Within GFN1-xTB (tight binding), monoclinic C$_3$Si$_7$ in Cm, monoclinic is found to have a cell volume per atom of 14.9 Å^3/atom.
Within MACE-MPA-0 (machine-learned potential), monoclinic Sr$_2$HgPBi in P2$_1$/m, monoclinic is found to have a cell volume per atom of 33.8 Å^3/atom.
Ti3Sn in Cmcm was studied in r2SCAN+D3(BJ), where its cell volume per atom equals 17.4 Å^3/atom.
Within PET-OMAD-S (machine-learned potential), orthorhombic PtSSe in I2$_1$2$_1$2$_1$, orthorhombic is found to have a cell volume per atom of 19.1 Å^3/atom.
Within DFT-r2SCAN, InAl4As4Sb in I-4m2 is found to have a cell volume per atom of 25.2 Å^3/atom.
rhombohedral LiAlS$_2$ in R3m, rhombohedral was studied in DFT-HSE06, where its cell volume per atom equals 17.1 Å^3/atom.
wurtzstannite Cu$_2$ZnSiSe$_4$ (-1% isotropic strain within the (010) plane) was studied in SevenNet-0 (machine-learned potential), where its cell volume per atom equals 21.7 Å^3/atom.
cubic ZnCu$_7$ in Fm$\bar{3}$m, cubic was studied in GFN1-xTB (tight binding), where its cell volume per atom equals 14.4 Å^3/atom.
tetragonal BeZn$_3$Se$_4$ in I$\bar{4}$2m, tetragonal was studied in DFT-PBEsol, where its cell volume per atom equals 20.9 Å^3/atom.
Within rVV10, C6Cl6 in P21/c (-0.5% biaxial strain in the (100) plane) is found to have a cell volume per atom of 17.8 Å^3/atom.
Within PET-OMat-S (machine-learned potential), HfZr3Mo2Si4 in Imma is found to have a cell volume per atom of 17.1 Å^3/atom.
GaAl2B2P5 in R3m was studied in DFT-PBEsol, where its cell volume per atom equals 16.7 Å^3/atom.
Within EAM (force field), Pt10NiPd in Cm is found to have a cell volume per atom of 14.8 Å^3/atom.
tetragonal Ru$_4$NiPt$_3$Al$_8$ in I4/mmm, tetragonal was studied in PET-OMat-S (machine-learned potential), where its cell volume per atom equals 13.6 Å^3/atom.
monoclinic HgZn$_4$S$_2$Te$_3$ in Cm, monoclinic (-2.25% isotropic strain within the (001) plane) was studied in DFT-HSE06, where its cell volume per atom equals 25.6 Å^3/atom.
Within AM05, rock-salt GaSb is found to have a cell volume per atom of 23.1 Å^3/atom.
Experimentally, AgIn2 (I4/mcm) has a volume of 22.17 Å³/atom (diffraction). Within DFT-r2SCAN, CuAl2-type AgIn$_2$ is found to have a cell volume per atom of 22.4 Å^3/atom.
MnNi5Fe2 in I4/mmm was studied in DFT-PBEsol, where its cell volume per atom equals 10.8 Å^3/atom.
Measurements on C4H5NO3 (P212121) find a volume of 9.60 Å³/atom (295 K, diffraction). orthorhombic C$_4$H$_5$NO$_3$ in P2$_1$2$_1$2$_1$, orthorhombic was studied in rVV10, where its cell volume per atom equals 9.1 Å^3/atom.
In the lab, unstrained Au (Fm-3m) shows a volume of 16.96 Å³/atom (diffraction). face-centered cubic Au (+0.75% isotropic strain within the (111) plane) was studied in DFT-r2SCAN, where its cell volume per atom equals 17.6 Å^3/atom.
monoclinic In$_2$Ga$_3$P$_4$As in Cm, monoclinic (under 2 GPa pressure) was studied in SevenNet-0 (machine-learned potential), where its cell volume per atom equals 22.7 Å^3/atom.
Within revTPSS, cubic Ba$_2$MgSeO$_6$ in Fm$\bar{3}$m, cubic (+2.4% isotropic strain within the (001) plane) is found to have a cell volume per atom of 13.0 Å^3/atom.
Within DFT-r2SCAN, Sc2CrPt9 in P4/mmm is found to have a cell volume per atom of 15.5 Å^3/atom.
tetragonal PdNiInBi in P4mm, tetragonal was studied in SevenNet-0 (machine-learned potential), where its cell volume per atom equals 19.7 Å^3/atom.